{"formula": "BePt2S3", "sg": "#119", "xc": "HSE06", "cell volume per atom [Å^3/atom]": 17.2}
{"formula": "Cs2LiScF6", "sg": "#225", "xc": "r2SCAN", "cell volume per atom [Å^3/atom]": 16.1}
{"formula": "Na2ZnGeSe4", "sg": "I-4", "xc": "r2SCAN+rVV10", "cell volume per atom [Å^3/atom]": 25.6}
{"formula": "AlVO4", "sg": "C2/m", "xc": "r2SCAN", "cell volume per atom [Å^3/atom]": 10.6}
{"formula": "BeNiO3", "sg": "P63/mmc", "xc": "r2SCAN+U", "cell volume per atom [Å^3/atom]": 9.2}
{"formula": "Ba3SrGa3Al3O12Te", "sg": "R3c", "xc": "r2SCAN", "cell volume per atom [Å^3/atom]": 19.7}
{"formula": "MgHf2N3", "sg": "#12", "xc": "r2SCAN", "cell volume per atom [Å^3/atom]": 11.2}
{"formula": "AuCu3-type ThSn3", "sg": "Pm-3m", "xc": "r2SCAN", "cell volume per atom [Å^3/atom]": 26.7, "expt.": "volume = 26.31 Å³/atom (diffraction)"}
{"formula": "Nb2SiS", "sg": "#187", "xc": "PBEsol", "cell volume per atom [Å^3/atom]": 15.7}
{"formula": "GaAl2Si4As3", "sg": "#160", "xc": "r2SCAN+rVV10", "cell volume per atom [Å^3/atom]": 21.6}
{"formula": "Ca2Y3Bi4Hf3O8", "sg": "Amm2", "xc": "PBEsol", "cell volume per atom [Å^3/atom]": 18.4}
{"formula": "B2 LaMg", "sg": "Pm-3m", "xc": "PBEsol", "cell volume per atom [Å^3/atom]": 29.9, "expt.": "volume = 31.17 Å³/atom (diffraction)"}
{"formula": "TiP2O7 (titanium diphosphate)", "sg": "#7", "xc": "r2SCAN+rVV10", "cell volume per atom [Å^3/atom]": 13.5}
{"formula": "CaPd3B", "sg": "#160", "xc": "r2SCAN", "cell volume per atom [Å^3/atom]": 15.6}
{"formula": "ZnWNF5", "sg": "#75", "xc": "r2SCANh", "cell volume per atom [Å^3/atom]": 14.9}
{"formula": "CaAl2SiS6", "sg": "#130", "xc": "r2SCAN", "cell volume per atom [Å^3/atom]": 23.4}